Simulation summary

Q: What does r2SCAN+D3(BJ) give for trigonal HfZr₃SSe₇ (#156)?
A: The mean atomic volume is 25.1 A^3/atom.

Task: estimate the r2SCAN+D3(BJ)-ATM result for tetragonal La₂Pd₂PBiO₂ (#99) (under 10 GPa).
Answer: mean atomic volume 17.7 A^3/atom

Q: What does HSE give for hexagonal AgLaSn (#194)?
A: The mean atomic volume is 27.1 A^3/atom.

Task: estimate the HSE result for cubic Ca₂NiPd (#225).
Answer: mean atomic volume 21.2 A^3/atom

Q: What does HSE give for monoclinic In₂GaAlN₄ (#6)?
A: The mean atomic volume is 13.1 A^3/atom.

Q: What does GGA-PBEsol give for tetragonal VTaNbC₃ (#99)?
A: The mean atomic volume is 10.3 A^3/atom.

Task: estimate the GGA-PBEsol result for PdCaF6 (R-3).
Answer: mean atomic volume 14.7 A^3/atom
In the lab, it shows a volume of 14.18 Å³/atom (diffraction).

Q: What does LAK give for Sc2Se2Te (Immm) (at 4 GPa)?
A: The mean atomic volume is 26.1 A^3/atom.

Task: estimate the HSE result for tetragonal Li₂CdSnTe₄ (#121).
Answer: mean atomic volume 32.9 A^3/atom

Q: What does GGA-PBEsol give for trigonal Fr₂KBr₃ (#164)?
A: The mean atomic volume is 44.2 A^3/atom.

Q: What does GGA-PBEsol give for CdZn5O6 (P3m1)?
A: The mean atomic volume is 12.4 A^3/atom.

Task: estimate the GGA-PBEsol result for HgSbAs (P3m1).
Answer: mean atomic volume 24.8 A^3/atom

Task: estimate the GGA-PBEsol result for tetrarooseveltite (BiAsO₄).
Answer: mean atomic volume 12.6 A^3/atom
In experiments on it, the volume is 12.58 Å³/atom (diffraction).

Q: What does HSE give for c-Zr₃N₄ (#220)?
A: The mean atomic volume is 10.9 A^3/atom.
In the lab, Zr3N4 (I-43d) shows a volume of 10.94 Å³/atom (diffraction).

Task: estimate the HSE result for VMoN (Imma).
Answer: mean atomic volume 10.9 A^3/atom

Task: estimate the GGA-PBEsol result for rhombohedral WB₂ (#166).
Answer: mean atomic volume 9.1 A^3/atom
Measurements on WB2 (P6/mmm) find a volume of 8.03 Å³/atom (diffraction).

Task: estimate the r²SCAN result for cubic MgZr₃P (#221).
Answer: mean atomic volume 23.7 A^3/atom

Q: What does Stillinger-Weber (force field) give for rhombohedral Cd₃Zn₄Se₇ (#160)?
A: The mean atomic volume is 24.7 A^3/atom.

Q: What does r²SCAN give for Ga2Al3N5 (Imm2) (at 20 GPa)?
A: The mean atomic volume is 10.0 A^3/atom.

Q: What does HSE give for cubic SrGeF₆ (#225) (biaxial ε∥ = -1.2%, (111) plane)?
A: The mean atomic volume is 18.6 A^3/atom.

Q: What does MS-B86bl give for monoclinic Mg₂ScPd₂ (#12)?
A: The mean atomic volume is 17.9 A^3/atom.

Q: What does rVV10 give for Sn2STe (Pmn21)?
A: The mean atomic volume is 30.3 A^3/atom.

Q: What does GGA-PBEsol give for cubic perovskite CsCaCl₃?
A: The mean atomic volume is 30.7 A^3/atom.

Task: estimate the r²SCAN result for monoclinic Al₄N₃P (#6).
Answer: mean atomic volume 12.4 A^3/atom

Task: estimate the r²SCAN result for zincblende GaAs (#216) (uniaxial strain ε = +3.6% along [111]).
Answer: mean atomic volume 23.3 A^3/atom
When unstrained GaAs (F-43m) is measured, the volume is 22.59 Å³/atom (diffraction).

Q: What does optB88-vdW give for tetragonal YRh₂NiB (#123)?
A: The mean atomic volume is 14.3 A^3/atom.

Task: estimate the PET-OMAD-S (machine-learned potential) result for tetragonal Al₂Y (#139).
Answer: mean atomic volume 20.5 A^3/atom

Q: What does DFT-LDA give for hexagonal CaRu₂Ga₃ (#191)?
A: The mean atomic volume is 16.7 A^3/atom.

Task: estimate the r2SCAN+SOC result for tetragonal Ru₂AgGa₄ (#139).
Answer: mean atomic volume 15.6 A^3/atom

Task: estimate the HSE result for tetragonal YSc₂InN (#123) (uniaxial strain ε = -0.75% along [110]).
Answer: mean atomic volume 19.1 A^3/atom

Q: What does GGA-PBEsol give for monoclinic Bi₂Rh (#12)?
A: The mean atomic volume is 23.6 A^3/atom.
In the lab, Bi2Rh (P21/c) shows a volume of 24.14 Å³/atom (diffraction).

Task: estimate the GGA-PBEsol result for orthorhombic Ba₂Rh₂Si₅Ge (#38).
Answer: mean atomic volume 19.1 A^3/atom